Simulation summary

formula & symmetry & system & experiment & functional & result \\
\hline
orthorhombic Mg$_{3}$P$_{2}$O$_{8}$ & Cmce & -2% biaxial strain in the (001) plane & - & DFT (PBEsol) & E$_{strained}$ − E$_{unstrained}$ 6.981 meV per atom; average in-plane stress (tensile positive) -5.542 GPa \\
X2-Y2SiO5 & C2/c & +0.5% biaxial strain in the (010) plane & unstrained Y2SiO5 (C2/c): optical gap 6.69 eV (8 K) & CAM-B3LYP & computed E$_{gap}$ 9.66 eV \\
MnP-type VS & - & -1.6% biaxial strain in the (010) plane & unstrained VS (Pnma): volume 14.11 Å³/atom (diffraction) & CHGNet 0.3.0 (machine-learned potential) & average volume per atom 13.4 Å³ per atom \\
monoclinic HgCu$_{2}$SiSeTe$_{3}$ & Cc & - & - & r2SCAN meta-GGA & D(E) averaged from about 0.4 eV below to about 0.4 eV above E$_{F}$ 0.291 states/eV per atom; total energy minus that of the Cm configuration in which 67% of pairs are unlike 95.10 meV per atom \\